crystal  symmetry  case  functional  remark  result  experiment
cubic HInO2  #198  -  hybrid DFT (HSE06)  -  calculated width of the largest electronic gap close to EF 3.388 eV; calculated HOMO-LUMO gap 3.388 eV  HInO2 (Pmn21): optical gap 3.7 eV (at an unstated temperature, by diffuse reflectance, on a powder)
monoclinic KYGeS4  #4  Se atom occupying a S lattice site (Se_S) (site 3 of 4), 1 in 16  hybrid DFT (HSE06)  -  calculated width of the largest electronic gap close to EF 3.443 eV; calculated HOMO-LUMO gap 3.443 eV  undoped KYGeS4 (P21): band gap 3.15 eV
ferroelectric LiNbO3  R3c  Si substituting for Li, 1 in 8  DFT (r2SCAN)  -  calculated width of the largest electronic gap close to EF 3.275 eV; calculated HOMO-LUMO gap 0.065 eV  undoped LiNbO3 (R3c): optical gap 3.8 eV (single crystal, approximate, absorption edge at 330 nm)
orthorhombic Ca3SiO  #74  Br atom occupying a Si lattice site (Br_Si), 1 in 6  MS0  -  calculated width of the largest electronic gap close to EF 0.814 eV; calculated HOMO-LUMO gap 0.000 eV  undoped Ca3SiO (Imma): band gap 0.87 eV (powder, diffuse reflectance)
orthorhombic MgCdZn2O4  #65  -  hybrid DFT (HSE06)  -  calculated width of the largest electronic gap close to EF 2.603 eV; calculated HOMO-LUMO gap 2.603 eV  -
triclinic LuWO4Cl  #2  neutral W vacancy (V_W), 28-atom cell  DFT-PBEsol  doubtful  calculated width of the largest electronic gap close to EF 1.386 eV; calculated HOMO-LUMO gap 0.770 eV  -
orthorhombic Cu2ZnSiSe4  #31  -  hybrid DFT (HSE06)  -  calculated width of the largest electronic gap close to EF 1.684 eV; calculated HOMO-LUMO gap 1.684 eV  band gap 2.35 eV (roughly, a direct gap, at room temperature, by electrolyte electroreflectance, on a single crystal)
cubic Cs2RbScAt6  #225  -  hybrid DFT (HSE06)  -  calculated width of the largest electronic gap close to EF 3.204 eV; calculated HOMO-LUMO gap 3.204 eV  -
orthorhombic P4N6O  #58  -  DFT (r2SCAN)  -  calculated width of the largest electronic gap close to EF 5.115 eV; calculated HOMO-LUMO gap 5.115 eV  -
triclinic MgMn2P2O8F2  #2  neutral O vacancy (V_O) (site 4 of 4), 30-atom cell  r2SCAN+rVV10  -  calculated width of the largest electronic gap close to EF 0.772 eV; calculated HOMO-LUMO gap 0.772 eV  -
triclinic Al7P4As3  #1  neutral P vacancy (V_P) (site 2 of 2), 28-atom cell  evGW@r2SCAN  -  calculated width of the largest electronic gap close to EF 0.658 eV; calculated HOMO-LUMO gap 0.594 eV  -
monoclinic Y2ScAlO6  #12  -  GW (G0W0 from r2SCAN)  -  calculated width of the largest electronic gap close to EF 6.169 eV; calculated HOMO-LUMO gap 6.169 eV  -
tetragonal AgZnPO4  #82  Sb atom occupying a P lattice site (Sb_P), 1 in 5  vdW-DF-C09  -  calculated width of the largest electronic gap close to EF 1.367 eV; calculated HOMO-LUMO gap 1.367 eV  -
hexagonal ZnIn2S4  #164  Br atom occupying a S lattice site (Br_S) (site 1 of 4), 1 in 24  r2SCAN+D3(BJ)  doubtful  calculated width of the largest electronic gap close to EF 0.460 eV  undoped ZnIn2S4 (phase not stated): band gap 2.99 eV (single crystal, 91 K)
alpha-PbO2-type SnO2  -  Be atom occupying a Sn lattice site (Be_Sn), 1 in 8  hybrid DFT (HSE06)  doubtful  calculated width of the largest electronic gap close to EF 2.075 eV  SnO2 (Pbcn): band gap 3.74 eV (film, optical transmission)
CdZn2O3  Pm  Fe substituting for Zn (site 2 of 4), 1 in 8  RS-DDH  doubtful: the moment doesn't fit the electron count, so bands are partly filled on this k-mesh  calculated width of the largest electronic gap close to EF 1.026 eV; calculated HOMO-LUMO gap 0.000 eV; total spin moment ms of the cell 4.25 μB; highest spin moment of any atom 3.577 μB  -
monoclinic MgZn5S3Se3  #8  -  DFT (r2SCAN)  -  calculated width of the largest electronic gap close to EF 2.355 eV; calculated HOMO-LUMO gap 2.355 eV  -
orthorhombic AuAsTe  #29  -  r2SCAN+D3(BJ)  -  calculated width of the largest electronic gap close to EF 0.395 eV; calculated HOMO-LUMO gap 0.395 eV  -
YBiO2I2  -  Se atom occupying an I lattice site (Se_I) (next to 1 Bi, 4 I, 4 O and 4 Y) in a sheet, 1 in 8  DFT (r2SCAN)  -  calculated width of the largest electronic gap close to EF 2.011 eV; calculated HOMO-LUMO gap 0.225 eV  -
cubic perovskite SrSiO3  -  H atom occupying an O lattice site (H_O), 1 in 24  r2SCAN+D3(BJ)  -  calculated width of the largest electronic gap close to EF 2.565 eV; calculated HOMO-LUMO gap 0.976 eV  -
orthorhombic CuAlSSe  #24  Ge atom occupying an Al lattice site (Ge_Al), 1 in 8  DFT-PBEsol  -  calculated width of the largest electronic gap close to EF 0.452 eV; calculated HOMO-LUMO gap 0.000 eV  -
tetragonal ordered Ba0.75Ca0.25F2  #139  -  hybrid DFT (HSE06)  -  calculated width of the largest electronic gap close to EF 8.502 eV; calculated HOMO-LUMO gap 8.502 eV  -
orthorhombic Ga2SiO5  #63  Ni atom occupying a Ga lattice site (Ni_Ga), 25% Ni  HISS  doubtful  calculated width of the largest electronic gap close to EF 2.441 eV  -
tetragonal CaWO4  -  Rh atom occupying a W lattice site (Rh_W), 25% Rh  hybrid DFT (HSE06)  doubtful  calculated width of the largest electronic gap close to EF 1.759 eV  -
cubic Na4HF3  #221  -  hybrid DFT (HSE06)  -  calculated width of the largest electronic gap close to EF 6.797 eV; calculated HOMO-LUMO gap 6.797 eV  -
macedonite (PbTiO3)  -  -  DSH  -  calculated width of the largest electronic gap close to EF 3.986 eV; calculated HOMO-LUMO gap 3.986 eV  -
monoclinic Y4AlSiNO8  #14  S atom occupying a N lattice site (S_N), 1 in 4  DFT (r2SCAN)  -  calculated width of the largest electronic gap close to EF 2.768 eV; calculated HOMO-LUMO gap 1.077 eV  undoped Y4AlSiNO8 (P21/c): band gap 4.56 eV (powder, 295 K, diffuse reflectance)
β-cristobalite SiO2  I-42d  Zn substituting for Si, 1 in 8  DD-r2SCANH  -  calculated width of the largest electronic gap close to EF 4.917 eV; calculated HOMO-LUMO gap 3.664 eV; total spin moment ms of the cell 2 μB; highest spin moment of any atom 0.436 μB  undoped SiO2 (α-quartz, P3121): band gap 8.9 eV
layered perovskite Sr2TiO4  -  Mn atom occupying a Ti lattice site (Mn_Ti), 1 in 5  hybrid DFT (HSE06)  -  calculated width of the largest electronic gap close to EF 3.419 eV; calculated HOMO-LUMO gap 3.419 eV; total spin moment ms of the cell 3 μB  undoped Sr2TiO4 (Ruddlesden-Popper n=1 layered perovskite, tetragonal, I4/mmm): band gap 3.33 eV (powder, UV-Vis diffuse reflectance)
tetragonal ordered Sc0.8Ga0.2N  #139  In atom occupying a Sc lattice site (In_Sc) (site 2 of 2), 1 in 20  hybrid DFT (HSE06)  -  calculated width of the largest electronic gap close to EF 1.418 eV; calculated HOMO-LUMO gap 1.418 eV  -
Sn2Ge3SeTe4  Cm  -  DFT (r2SCAN)  -  calculated width of the largest electronic gap close to EF 0.449 eV; calculated HOMO-LUMO gap 0.449 eV  -
cubic Cs2NaTbCl6  #225  -  hybrid DFT (HSE06)  doubtful  calculated width of the largest electronic gap close to EF 6.352 eV  Cs2NaTbCl6 (Fm-3m): optical gap 5.08 eV (nanostructure, UV-vis absorption)